First-principles data

Compound; Symmetry; System; Method; Remark; Result; experiment
NiCo2Y3; P4/mmm; -; hybrid DFT (HSE06); -; V/N 20.4 A^3/atom; -
In2GaAl2Sb5; R3m; -; GAM; -; theoretical energy band gap 0.00 eV; -
InAlLa6C2; Fm-3m; -; DFT (PBEsol); -; "shear sound speed (polycrystalline) 2.425 km/s; elastic-constant Debye temperature TD 266.2 K"; -
Mo5Er; P4/mmm; -; DFT (r2SCAN); -; V/N 17.1 A^3/atom; -
AgScBa2O4; P4/mmm; -; DD-r²SCANH; -; theoretical direct gap Eg,dir 3.944 eV; -
Hf2ZrS3Se3; P3m1; -; rVV10; -; softest optical mode frequency at q = 0 (negative if unstable) 19.29 cm-1; -
SrPdSn2Si; I4mm; -; HSE12s; -; V/N 23.3 A^3/atom; -
Ag2IrRuLa4; Pm; -; DFT (r2SCAN); -; "mean bond length at the Ir site for 9-fold coordination 3.053 angstrom; mean bond length at the Ru site for 9-fold coordination 3.047 angstrom"; -
SnRhSr; P4/nmm; -; PBEsol+DMFT; -; "long-time d-shell moment in the paramagnet (maximum over sites) 0.102 Bohr magnetons; max. instantaneous d moment 1.125 Bohr magnetons; effective mass enhancement 1.086"; -
ZnMgSiS4; Imma; -; BEEF-vdW; -; "directionally averaged hole effective mass (harmonic mean) 0.652 m0; G_Hill 35.13 GPa; Young's modulus (Voigt–Reuss–Hill average) 91.63 GPa; highest zone-center phonon frequency of the computed cell 448.2 cm-1; ΔH_mix relative to Mg2SiS4 (Fd-3m) and Zn2SiS4 (Fd-3m) 1.513 meV per atom; Hill-averaged Poisson ratio 0.304"; -
AlMg4Ir4B; C2/m; -; DFT (r2SCAN); without LO-TO splitting; highest optical phonon frequency at Γ 708 cm-1; -
Li2NaF3; I4/mmm; -; hybrid DFT (HSE06); -; "theoretical direct gap Eg,dir 7.944 eV; directionally averaged hole effective mass (harmonic mean) 1.880 m0"; -
In3Ga3S3Te2Se; P31m; -; DFT-LDA; doubtful: the gap is so narrow that the bands may be inverted; average electron effective mass 0.32 m0; -
GaPt4Ba; F-43m; -; DFT (PBEsol); -; V/N 18.8 A^3/atom; -
Ca3BaO4; P63/mmc; -; PET-OMat-S+D3(BJ) (machine-learned potential); -; "G_Hill 45.42 GPa; Young's modulus (Voigt–Reuss–Hill average) 117.0 GPa; C11 154.8 GPa; C12 78.27 GPa; C13 28.97 GPa; C33 246.0 GPa"; -
GaW2Ti; P4/mmm; -; PET-OMat-S (machine-learned potential); doubtful: the cell is unstable against strain in DFT; "C11 237.5 GPa; C12 278.8 GPa; C13 131.9 GPa; C33 305.4 GPa; C44 89.65 GPa"; -
FeC4O4; Ibam; -; DFT (r2SCAN); -; theoretical energy band gap 2.35 eV; -
GaMnGe; P4/nmm; ε_[100] = -1.6%, uniaxial; AM05; -; V/N 14.3 A^3/atom; -
ZnHgCdSe3; Imm2; -; PET-OMAD-S (machine-learned potential); -; formation enthalpy -0.47 eV atom⁻¹; -
Fe2VNbSb2; P-4m2; -; hybrid DFT (HSE06); doubtful: it includes the strain energy of another functional's geometry; ΔH_mix relative to NbFeSb (F-43m) and VFeSb (F-43m) 14.20 meV per atom; -
TiTaN; P4/nmm; -; TPSS; -; D(E) averaged from about 0.2 eV below to about 0.2 eV above EF 0.944 states/eV per atom; -
In2Ga2PSb3; P3m1; -; DFT (PBEsol); -; "C44 21.14 GPa; Hill-averaged Poisson ratio 0.285; empirical-model Hv 3.852 GPa; speed of sound (longitudinal, polycrystalline) 3.949 km/s; shear sound speed (polycrystalline) 2.165 km/s; elastic-constant Debye temperature TD 233.4 K"; -
tetragonal SiS2; I-42d; ε_[100] = +1%, uniaxial; DFT (r2SCAN); without LO-TO splitting; highest optical phonon frequency at Γ 546 cm-1; unstrained SiS2 (bulk chain structure of edge-sharing tetrahedra, Ibam): highest zone-centre phonon = 630 cm⁻¹ (Raman)
HfSi2; Cmcm; on the lattice of NbSi2; PET-OMat-S (machine-learned potential); without LO-TO splitting; highest optical phonon frequency at Γ 471 cm-1; -